DFT results

NaSr4GaAs2Te3 (P21/c) by HSE06 -> computed electronic band gap 1.90 eV
potassium hexafluoroosmate(V) (KOsF<sub>6</sub>) (R-3) by HSE06 -> computed electronic band gap 3.80 eV
PtSbAs (Pca2<sub>1</sub>) by r²SCAN+rVV10 -> computed electronic band gap 0.16 eV
yttrium magnesium indium sulfide (YMgInS<sub>4</sub>) (P4<sub>1</sub>22) by HSE06 -> computed electronic band gap 3.37 eV
lithium molybdenum sulfide (Li<sub>2</sub>Mo<sub>3</sub>S<sub>4</sub>) (P1) by r²SCANh -> computed electronic band gap 2.18 eV
AgCu<sub>2</sub>AsS<sub>4</sub> (Pmn2<sub>1</sub>) by HSE06 -> computed electronic band gap 1.55 eV
Be6Ga8AlSi6B3N24 (P1) by HSE06 -> computed electronic band gap 5.81 eV
RuSiAsP (Pnma) by r2SCAN -> computed electronic band gap 0.57 eV
Bi3O4Cl (I23) by HSE06 -> computed electronic band gap 3.50 eV; vs observed: Bi3O4Cl (C2/c): band gap = 3.16 eV (powder, optical absorption edge)
molybdenum nitride (Mo<sub>6</sub>N<sub>7</sub>) (P6<sub>3</sub>mc) by r2SCAN -> computed electronic band gap 0.00 eV
Ba2PdH4 (Pnma) by r²SCAN+rVV10 -> computed electronic band gap 1.46 eV
mercury zinc telluride (HgZn<sub>3</sub>Te<sub>4</sub>) (P-43m) by HSE06 -> computed electronic band gap 1.60 eV
Sn<sub>2</sub>SiSe<sub>4</sub> (P2<sub>1</sub>2<sub>1</sub>2<sub>1</sub>) by HSE06 -> computed electronic band gap 1.96 eV
cadmium zinc oxide (CdZnO<sub>2</sub>) (R-3m) by HSE06 -> computed electronic band gap 1.53 eV
yttrium copper oxide (Y<sub>3</sub>CuO<sub>6</sub>) (P-1) by HSE06 -> computed electronic band gap 2.26 eV
Mg3ZnIn8S16 (P2/m) by DD-RSH-CAM with spin-orbit coupling -> computed electronic band gap 2.33 eV
MoSi<sub>62</sub>Sb (R3m) by HSE06 -> computed electronic band gap 0.47 eV
orthorhombic PdS2 (Pbca) by HSE06 -> computed electronic band gap 0.86 eV; vs observed: band gap = 0.8 eV (powder, upper end of quoted experimental range 0.7-0.8 eV)
Bi<sub>2</sub>OTeS (P4/nmm) by HSE06 -> computed electronic band gap 0.48 eV
Mg<sub>6</sub>Cd<sub>2</sub>S<sub>7</sub>Cl<sub>2</sub> (Immm) by HSE06 -> computed electronic band gap 3.15 eV
magnesium aluminum tin nitride (MgAl<sub>2</sub>SnN<sub>4</sub>) (Pc) by HSE06 -> computed electronic band gap 3.49 eV
lithium hafnium oxide (Li<sub>8</sub>HfO<sub>6</sub>) (R-3) by HSE06 -> computed electronic band gap 7.14 eV
TlAg4Zn8Al3Te16 (P-4m2) by HSEsol -> computed electronic band gap 1.51 eV
MgHfGe<sub>3</sub>O<sub>9</sub> (P-1) by r2SCAN -> computed electronic band gap 3.30 eV